Computed values

Q: What does DFT-HSE06 give for ZnIn2SnO6 (Ibca, #73) (carriers: electrons)?
A: The me* (HSE06, lightest direction) is 0.24 mₑ, the maximum eigenvalue of the electron effective mass tensor at the HSE06 level is 0.25 mₑ, the assured conduction-band density of states effective mass at the HSE06 level is 0.24 mₑ, the electron complexity factor (HSE06) is 1, the assured HSE06 conduction-band complexity factor is 1 and the minimum vertical separation between the two lowest conduction bands near the CBM (HSE06, up to 5 eV) is 4.02 eV.

Task: estimate the DFT-r2SCAN result for NaMgBO3 (C2/c, #15).
Answer: atomic volume 9.9 Å3/atom
As measured, it has a volume of 10.02 Å³/atom (295 K, diffraction).